Within PBEsol, cubic strontium manganite (remark: not the ground state) is found to have a net magnetic moment of 0.60 μB/atom.
FeCoPtNi (space group Pmmm) was studied in optB88-vdW (remark: doubtful), where its mean Fermi velocity equals 3.491 10⁵ m/s.
Within PET-MAD-S 1.6 (machine-learned potential), TiAs (space group P63/mmc) (-1.5% uniaxial strain along [1-100]) is found to have a volume of 17.2 Å³/atom.
NbMoReWS₈ (space group Pmm2) was studied in PBE+D3(BJ), where its density of states within about 0.4 eV of the Fermi level equals 0.357 states/eV per atom.
PdNi3Ge4 (space group Pm) was studied in PBEsol, where its lattice constant a equals 5.425 Å, its lattice constant b equals 3.470 Å, its lattice constant c equals 5.875 Å, its density equals 8.605 g/cm³, its mean distance to the nearest neighbour equals 2.363 Å and its β of the conventional cell equals 90.22 °.
hcp Nb (space group P63/mmc) was studied in MS2, where its volume equals 18.3 Å³/atom. In the lab, Nb (Im-3m) shows a volume of 18.07 Å³/atom (diffraction).
Ga₅AlP₆ (space group Pm) was studied in PBE, where its hole mass (harmonic mean over directions) equals 0.222 m_e.
Within SevenNet-0 (machine-learned potential), In3AsSb2 (space group P3m1) (+1.5% biaxial strain in the (0001) plane) is found to have a volume of 34.7 Å³/atom.
Within PBEsol, YNbO4 (space group Cmmm) (at 1.5 GPa) (remark: without LO-TO splitting) is found to have a highest zone-center phonon frequency of 793 cm-1. In experiments on YNbO4 (M fergusonite (monoclinic), C2/c) at ambient pressure, the highest zone-centre phonon is 832 cm⁻¹ (Raman-active modes only, Raman spectroscopy).
Within PBE, GaBAsSb (space group R3m) (remark: doubtful) is found to have a mean electron effective mass of 0.32 m_e.
YZrPt₄ (space group F4̄3m) (at 10 GPa) was studied in PBEsol, where its volume equals 16.9 Å³/atom.
Within LDA, sodium lanthanum titanate (space group Pmm2) (at 10 GPa) is found to have a lattice constant a of 3.761 Å, a lattice constant b of 7.633 Å, a lattice constant c of 3.761 Å, a density of 5.439 g/cm³, a mean distance to the nearest neighbour of 2.030 Å and a shortest distance from O to its first shell of neighbours of 1.834 Å.
ZnGeHf₂P₄ (space group I4̄) was studied in PBE, where its formation energy equals -0.33 eV/atom.
Within PBE, HgFeAl₄O₈ (space group F4̄3m) (remark: doubtful) is found to have a density of states within about 0.4 eV of the Fermi level of 0.203 states/eV per atom and a spin polarisation near the Fermi level of -97.70 %.
Within HSE06@PBE, LuNbP₂I₂ (space group Pm) (+3% biaxial strain in the (100) plane) is found to have a calculated smallest direct gap of 1.909 eV.
BiIn₂GaO₆ (space group R3) was studied in LDA, where its density equals 8.203 g/cm³, its mean distance to the nearest neighbour equals 2.055 Å, its lattice constant a equals 5.502 Å, its lattice constant c equals 14.00 Å and its mean distance from the Bi site to its 6 nearest neighbours equals 2.361 Å.